DFT (PBEsol) gives TiTaRu2 in P4/mmm a formation enthalpy of -0.5 eV per atom. DFT (PBEsol) gives CuAu-ordered CuInS2 in P-4m2 a volume per atom of 21 Å³ per atom. As measured, CuInS2 (I-42d) has a volume of 21.20 Å³/atom (diffraction).